Simulation summary

ZrHfO₄ [#115] by DFT (PBE) => unit-cell parameter a 3.605 Å, c lattice constant 5.255 Å, calculated density 8.112 g/cm^3, mean nearest-neighbor separation 2.072 Å
La₂Sb [#139] by DFT (PBE) => unit-cell parameter a 4.658 Å, c lattice constant 18.22 Å, calculated density 6.713 g/cm^3, mean nearest-neighbor separation 3.324 Å [observed: a = 4.629, c = 18.098 Å (diffraction), density = 6.87 g/cm³ (298 K, X-ray density)]
SiGeO₄ [#109], -1% uniaxial strain parallel to [001] by DFT (PBEsol) => unit-cell parameter a 6.120 Å, c lattice constant 5.512 Å, calculated density 5.300 g/cm^3, mean nearest-neighbor separation 1.780 Å, shortest Ge nearest-neighbour distance 1.860 Å, longest Ge–X distance (X = first-shell neighbor) 1.889 Å
SnGe2Te3 [Cm] by r2SCAN meta-GGA => unit-cell parameter a 7.876 Å, b-axis lattice constant 4.282 Å, c lattice constant 10.59 Å, calculated density 6.021 g/cm^3, mean nearest-neighbor separation 2.848 Å, cell angle beta (conventional cell) 92.20 degrees
Co₂GeSi [#4] by r2SCAN meta-GGA => unit-cell parameter a 4.477 Å, b-axis lattice constant 4.478 Å, c lattice constant 4.490 Å, calculated density 8.065 g/cm^3, mean nearest-neighbor separation 2.319 Å, cell angle beta (conventional cell) 90.55 degrees
TaW4 [C2/m] by DFT (PBEsol) => unit-cell parameter a 13.08 Å, b-axis lattice constant 4.485 Å, c lattice constant 2.754 Å, calculated density 19.01 g/cm^3, mean nearest-neighbor separation 2.727 Å, cell angle beta (conventional cell) 98.03 degrees
TiNbMo2 [Imm2], +2.4% biaxial strain in the (001) plane by DFT (PBEsol) => unit-cell parameter a 3.232 Å, b-axis lattice constant 4.529 Å, c lattice constant 8.849 Å, calculated density 8.531 g/cm^3, mean nearest-neighbor separation 2.691 Å, shortest Ti nearest-neighbour distance 2.754 Å
zabuyelite (Li₂CO₃) [#15], -2.25% biaxial strain parallel to (100) by DFT (PBE) => unit-cell parameter a 8.434 Å, b-axis lattice constant 4.903 Å, c lattice constant 6.177 Å, calculated density 2.087 g/cm^3, mean nearest-neighbor separation 1.493 Å, shortest Li nearest-neighbour distance 1.889 Å [observed: Li2CO3 (C2/c): a = 8.361, b = 4.977, c = 6.196 Å (298 K, neutron powder diffraction, on the paper's own axes); unstrained Li2CO3 (C2/c): density = 2.111 g/cm³ (given as specific gravity)]
ReW₂NbS₈ [#25] by rev-vdW-DF2 => unit-cell parameter a 3.181 Å, b-axis lattice constant 12.41 Å, c lattice constant 5.513 Å, calculated density 6.893 g/cm^3, mean nearest-neighbor separation 2.413 Å
NbWS3Te [P3m1], +0.8% biaxial strain in the (0001) plane by PBE+D3(BJ) => unit-cell parameter a 3.338 Å, c lattice constant 12.23 Å, calculated density 7.043 g/cm^3, mean nearest-neighbor separation 2.495 Å, shortest Te nearest-neighbour distance 2.725 Å, longest Te–X distance (X = first-shell neighbor) 2.725 Å
In₁₄CoMn₆Tm₉ [#225] by DFT (PBE) => unit-cell parameter a 14.05 Å
PbPdSr₄ [#31], -1.2% uniaxial strain parallel to [010] by DFT (PBE) => unit-cell parameter a 5.365 Å, b-axis lattice constant 8.224 Å, c lattice constant 10.09 Å, calculated density 4.955 g/cm^3, mean nearest-neighbor separation 3.240 Å, shortest Pb nearest-neighbour distance 3.406 Å